Calculated properties

Calculations on ordered In₀.₅Al₀.₅P₀.₂₅Sb₀.₅As₀.₂₅ (space group C2, No. 5) (using the Ga₂Al₂PSb₂As cell parameters) with HSE yield a mean NN distance of 2.438 Å and an average distance from the In site to its 4 nearest neighbors of 2.611 Å.
Calculations on YZrPSe (space group R3m) with PET-MAD-S 1.6 (machine-learned potential) yield a bulk modulus B0 of 91 GPa.
With r²SCAN, we obtain for SrCO₃ (space group Imm2, No. 44) a volume of 13.7 A^3/atom. As measured, SrCO3 (Pnma) has a volume of 12.76 Å³/atom (diffraction).
With PET-OMAD-S (machine-learned potential), we obtain for Ga7P3As4 (space group R3m) an elastic stiffness constant C44 of 35.12 GPa, a Poisson's ratio (Hill) of 0.259, a Vickers hardness HV from an empirical formula of 6.064 GPa, a polycrystalline longitudinal sound velocity of 5.048 km/s, a S-wave velocity of the polycrystalline material of 2.879 km/s and a Debye temperature ΘD from the average sound velocity of 342.2 K.
Calculations on Lu₂CrO₆ (space group I-42m, No. 121) ([110], [001] shear strain component = +1.5%) with r²SCAN (remark: without LO-TO splitting) yield a top zone-centre optical mode of 981 cm⁻¹.
With DFT-LDA, we obtain for Ta2VSi2 (space group P4/mbm) a DOS within ~0.2 eV of EF of 0.711 states/eV per atom.
With SevenNet-0+D3(BJ) (machine-learned potential), we obtain for LuHfSbO₆ (space group P312, No. 149) (remark: without LO-TO splitting) a top zone-centre optical mode of 651 cm⁻¹.
With vdW-DF2, we obtain for ordered SnS₀.₄Te₀.₆ (space group Cm, No. 8) (remark: doubtful: it relaxed to a cell whose proportions differ from the given one's by over 8%) a volume of 35.0 A^3/atom.
With PET-OMat-S (machine-learned potential), we obtain for Ba2SrMgZn2Se6 (space group C2/m) a GH of 19.10 GPa, a VRH-averaged elastic modulus E of 47.65 GPa, a Poisson's ratio (Hill) of 0.247, a polycrystalline longitudinal sound velocity of 3.447 km/s, a S-wave velocity of the polycrystalline material of 1.998 km/s and a Debye temperature ΘD from the average sound velocity of 215.7 K.
With HSE, we obtain for NbZn₂ (space group P6/mmm, No. 191) (remark: without LO-TO splitting) a top zone-centre optical mode of 259 cm⁻¹.
Calculations on Ti₂GaB₆ (space group R-3m, No. 166) with vdW-DF-cx+SOC yield a DOS within ~0.2 eV of EF of 0.202 states/eV per atom.
With GGA-PBEsol, we obtain for ordered AlP₀.₂₅As₀.₅Sb₀.₂₅ (space group P-42m, No. 111) (remark: without LO-TO splitting) a top zone-centre optical mode of 388 cm⁻¹.
Calculations on Nb2ZrTiN4 (space group P3m1) with GGA-PBEsol yield a bulk modulus B0 of 305 GPa.
Calculations on ordered CdS₀.₆Se₀.₄ (space group R3m, No. 160) with HSE yield a calculated smallest valence-to-conduction band gap at the same k-point of 1.611 eV.
With HSE, we obtain for BaSrPtCl (space group P21/m) a lowest optical-branch frequency at the BZ center (negative for an imaginary mode) of 47.08 cm⁻¹.
With DD-RSH-CAM, we obtain for ScAlCO (space group P63mc) (-1.6% uniaxial strain along [1-100]) a calculated smallest valence-to-conduction band gap at the same k-point of 3.664 eV.
Calculations on Rb₂HgF₆ (space group Fm-3m, No. 225) with HISS (remark: doubtful: the run may have ended in a false, metastable or unconverged electronic or spin state) yield a lowest optical-branch frequency at the BZ center (negative for an imaginary mode) of -2174 cm⁻¹.
With DFT-LDA, we obtain for SrCd₃O₄ (space group Pm-3m, No. 221) a DOS within ~0.2 eV of EF of 0.140 states/eV per atom.
Calculations on ZrHfNbN3 (space group P3m1) (-0.75% biaxial strain in the (0001) plane) with rev-vdW-DF2 yield a DOS within ~0.2 eV of EF of 0.347 states/eV per atom, a strain energy Es of 1.879 meV atom⁻¹ and an avg. in-plane stress (+ = tension) of -3.412 GPa.
Calculations on TiSiC₂ (space group P6₃mc, No. 186) with DFT-LDA yield a me* of 0.35 m₀.
Calculations on RhAg₅ (space group P4/mmm, No. 123) with AM05 yield a net spin moment of 0.09 μB per atom.
With HSE06+D3(BJ), we obtain for Nb₃SeS₈ (space group C2/m, No. 12) a DOS within ~0.4 eV of EF of 0.344 states/eV per atom.
With r²SCAN, we obtain for CaZrPt₂Al (space group I-4m2, No. 119) a volumetric mass density of 8.738 g cm⁻³, a mean NN distance of 2.769 Å, a unit-cell parameter a of 4.231 Å, a cell parameter along the c axis of 11.65 Å and an average distance from the Zr site to its 8 nearest neighbors of 2.819 Å.
With SCAN0, we obtain for Mg₃BN₃ (space group P6₃/mmc, No. 194) a calculated smallest valence-to-conduction band gap at the same k-point of 3.492 eV.